DFT results

According to optB88-vdW, ordered Ge1.5Sn1.5N4 (Pm) has a volume per atom of 15.0 Å³ per atom.
According to DFT (PBEsol), Na3BrI2 (P4/mmm) has a volume per atom of 29.4 Å³ per atom.
According to DFT (PBE), PtVCa (Pbcm) has a volume per atom of 20.8 Å³ per atom.
According to DFT (PBEsol), GaAlO3 (Cm) (+1.5% biaxial strain in the (001) plane) has a volume per atom of 10.2 Å³ per atom.
According to r2SCAN meta-GGA, Ru2ScRbO6 (I-42m) has a volume per atom of 11.7 Å³ per atom.
According to MACE-MPA-0 (machine-learned potential), GeSiN2O (P1) (ordering with P1 symmetry, 64% of pairs unlike) has a volume per atom of 13.2 Å³ per atom.
According to BLYP, ordered In0.5Al1.5O3 (R3) has a volume per atom of 10.0 Å³ per atom.
When Al (Fm-3m) is measured, the volume is 16.60 Å³/atom (diffraction). At the EAM (force field) level, Al (Im-3m) shows a volume per atom of 15.6 Å³ per atom.
At the DFT (PBEsol) level, TeMoO6 (P4/mmm) (under 2.5 GPa) shows a volume per atom of 13.3 Å³ per atom.
At the SevenNet-0 (machine-learned potential) level, Ag3Hg3P2 (Pmmm) shows a volume per atom of 26.7 Å³ per atom.
At the DFT (PBEsol) level, ordered Hf0.8Zr0.2N (R-3m) (biaxially strained by +3% in the (010) plane) shows a volume per atom of 11.9 Å³ per atom.
In the lab, SnO2 (P42/mnm) shows a volume of 11.92 Å³/atom (diffraction). At the revTPSS level, rutile SnO2 (P42/mnm) shows a volume per atom of 12.3 Å³ per atom.
According to r2SCAN meta-GGA, Sr2NaSiI (P4mm) (uniaxial [001] strain of -1%) has a volume per atom of 43.1 Å³ per atom.
When TiSrO3 (Pm-3m) at ambient pressure is measured, the volume is 11.91 Å³/atom (diffraction). According to rigid-ion Morse (force field), cubic perovskite TiSrO3 (under 4.5 GPa) has a volume per atom of 11.8 Å³ per atom.
At the PET-OMAD-S (machine-learned potential) level, WNbGeSi3 (Amm2) shows a volume per atom of 14.2 Å³ per atom.
According to MS2, HfWCN (P4/mmm) has a volume per atom of 11.0 Å³ per atom.
In the lab, TaN (P6/mmm) shows a volume of 11.28 Å³/atom (diffraction). At the DFT (PBEsol) level, rock-salt TaN shows a volume per atom of 10.5 Å³ per atom.
When unstrained HfN (Fm-3m) is measured, the volume is 11.53 Å³/atom (diffraction). At the PET-MAD-S 1.6 (machine-learned potential) level, HfN (P63/mmc) (biaxially strained by +1.5% in the (0001) plane) shows a volume per atom of 11.8 Å³ per atom.
Measurements on SrSb2O6 (P-31m) find a volume of 14.35 Å³/atom (294 K, diffraction). According to DFT (PBE), PbSb2O6-type SrSb2O6 (P-31m) has a volume per atom of 15.1 Å³ per atom.
At the PBE+D3 level, ordered Mg0.5Zn0.5O (P3m1) shows a volume per atom of 12.2 Å³ per atom.
According to PET-OMat-S (machine-learned potential), ordered Ge0.2Si0.8 (Cm) (biaxially strained by -0.5% in the (100) plane) has a volume per atom of 20.8 Å³ per atom.
According to r2SCAN meta-GGA, TaNiAl2 (I4/mmm) has a volume per atom of 14.4 Å³ per atom.
According to DFT (PBEsol), RuIrTi2Si4 (Pm) has a volume per atom of 13.8 Å³ per atom.
Measurements on unstrained GeO2 (P42/mnm) find a volume of 9.21 Å³/atom (diffraction). According to MACE-MPA-0 (machine-learned potential), rutile GeO2 (P42/mnm) (-1% biaxial strain in the (100) plane) has a volume per atom of 9.6 Å³ per atom.